Simulation summary

[DFT-r2SCAN] AgGaSiO₅ (space group #15): largest site-resolved magnetic moment = 0.43 μ_B, volume magnetization μ_0M = 0.00 T, energy change from FM to the most stable non-FM ordering = -59 meV per magnetic atom
[r²SCAN+U] MnO2 (space group Pbcn): largest site-resolved magnetic moment = 2.51 μ_B, volume magnetization μ_0M = 0.00 T, energy change from FM to the most stable non-FM ordering = -12.7 meV per magnetic atom [lab value: MnO2 (rutile, P42/mnm): ordered moment 2.34 μB (for Mn, neutron scattering)]
[DFT-r2SCAN] LiCo₂Rh (space group #216): largest site-resolved magnetic moment = 2.27 μ_B, volume magnetization μ_0M = 1.14 T, modulus of the electron spin polarization P(E_F) = 61 %, energy change from FM to the most stable non-FM ordering = 193 meV per magnetic atom
[DFT-r2SCAN] YRuO4 (space group P21/c): largest site-resolved magnetic moment = 1.37 μ_B, volume magnetization μ_0M = 0.00 T, energy change from FM to the most stable non-FM ordering = -152 meV per magnetic atom
[DFT-r2SCAN] BaAg4O3 (space group R-3m) (remark: the magnetic order is undecided): largest site-resolved magnetic moment = 0.09 μ_B, volume magnetization μ_0M = 0.01 T, modulus of the electron spin polarization P(E_F) = 17 %, energy change from FM to the most stable non-FM ordering = 0.0 meV per magnetic atom
[DFT-r2SCAN] NaCo₃Ru₄O₁₂ (space group #204): largest site-resolved magnetic moment = 1.83 μ_B, volume magnetization μ_0M = 0.00 T, modulus of the electron spin polarization P(E_F) = 100 %
[r²SCAN+rVV10] AgAu₂NpSe₆ (space group #12): largest site-resolved magnetic moment = 3.05 μ_B, volume magnetization μ_0M = 0.14 T, modulus of the electron spin polarization P(E_F) = 84 %, energy change from FM to the most stable non-FM ordering = 7 meV per magnetic atom
[r²SCAN+U+rVV10] ZnNiSb2O5 (space group P21/c) (remark: the magnetic order is undecided): largest site-resolved magnetic moment = 1.69 μ_B, volume magnetization μ_0M = 0.09 T, energy change from FM to the most stable non-FM ordering = -6 meV per magnetic atom
[DFT-r2SCAN] LiCa₂Mn₂P₃ (space group #194): largest site-resolved magnetic moment = 3.78 μ_B, volume magnetization μ_0M = 0.00 T, energy change from FM to the most stable non-FM ordering = -408 meV per magnetic atom
[DFT-r2SCAN] FeCoPd₂As₂ (space group #115) (remark: the magnetic order is undecided): largest site-resolved magnetic moment = 2.22 μ_B, volume magnetization μ_0M = 0.00 T, modulus of the electron spin polarization P(E_F) = 0.00 %
[DFT-r2SCAN] Ca3IrO5 (space group C2/m): largest site-resolved magnetic moment = 0.52 μ_B, volume magnetization μ_0M = 0.00 T, energy change from FM to the most stable non-FM ordering = -6 meV per magnetic atom
[DFT-r2SCAN] Mn₅Ga₃ (space group #123): largest site-resolved magnetic moment = 3.86 μ_B, volume magnetization μ_0M = 0.00 T, modulus of the electron spin polarization P(E_F) = 0.00 %, energy change from FM to the most stable non-FM ordering = -88.9 meV per magnetic atom
[DFT-r2SCAN] Co6Ir (space group R-3m): largest site-resolved magnetic moment = 2.05 μ_B, volume magnetization μ_0M = 1.71 T, modulus of the electron spin polarization P(E_F) = 67 %, energy change from FM to the most stable non-FM ordering = 9 meV per magnetic atom
[r²SCAN+U] Fe₉F₂₉ (space group #176): largest site-resolved magnetic moment = 4.08 μ_B, volume magnetization μ_0M = 0.12 T, energy change from FM to the most stable non-FM ordering = -130 meV per magnetic atom
[DFT-r2SCAN] MgFe₂RuO₆ (space group #146): largest site-resolved magnetic moment = 3.77 μ_B, volume magnetization μ_0M = 0.23 T, energy change from FM to the most stable non-FM ordering = -159 meV per magnetic atom
[DFT-r2SCAN] ScFe₄B (space group #191): largest site-resolved magnetic moment = 2.77 μ_B, volume magnetization μ_0M = 1.30 T, modulus of the electron spin polarization P(E_F) = 10 %, energy change from FM to the most stable non-FM ordering = 32 meV per magnetic atom
[DFT-r2SCAN] Sr4CaSi2 (space group P63/mmc): largest site-resolved magnetic moment = 0.09 μ_B, volume magnetization μ_0M = 0.00 T, modulus of the electron spin polarization P(E_F) = 0.00 %
[DFT-HSE06] potassium ferrite (space group #146): largest site-resolved magnetic moment = 3.75 μ_B, volume magnetization μ_0M = 0.00 T, energy change from FM to the most stable non-FM ordering = -251 meV per magnetic atom [lab value: KFeO2 (Pbca): ordered moment 3.91 μB (for Fe)]
[r²SCAN+U] NiTa2O6 (space group R3): largest site-resolved magnetic moment = 1.68 μ_B, volume magnetization μ_0M = 0.00 T, energy change from FM to the most stable non-FM ordering = -1.2 meV per magnetic atom [lab value: NiTa2O6 (P42/mnm): ordered moment 1.6 μB (for Ni, 1.5 K, neutron powder diffraction)]
[r²SCAN+U] Lu4FeVO10 (space group P1): largest site-resolved magnetic moment = 3.82 μ_B, volume magnetization μ_0M = 0.00 T, energy change from FM to the most stable non-FM ordering = -120.8 meV per magnetic atom
[DFT-r2SCAN] nickel(II) oxide (space group #225): largest site-resolved magnetic moment = 1.57 μ_B, volume magnetization μ_0M = 0.00 T, energy change from FM to the most stable non-FM ordering = -168 meV per magnetic atom [lab value: ordered moment 1.77 μB (rocksalt (cubic), antiferromagnetic, for Ni)]
[r²SCAN+U] Ni₂Ga₂O₅ (space group #2) (remark: the magnetic order is undecided): largest site-resolved magnetic moment = 1.68 μ_B, volume magnetization μ_0M = 0.13 T, energy change from FM to the most stable non-FM ordering = -58.8 meV per magnetic atom
[DFT-r2SCAN] Sc₄MoN₄ (space group #139): largest site-resolved magnetic moment = 1.11 μ_B, volume magnetization μ_0M = 0.00 T, modulus of the electron spin polarization P(E_F) = 0.00 %, energy change from FM to the most stable non-FM ordering = -189 meV per magnetic atom
[r²SCAN+rVV10] TaCo₃CuAs₄ (space group #6) (remark: the magnetic order is undecided): largest site-resolved magnetic moment = 0.44 μ_B, volume magnetization μ_0M = 0.06 T, modulus of the electron spin polarization P(E_F) = 20 %, energy change from FM to the most stable non-FM ordering = 0.0 meV per magnetic atom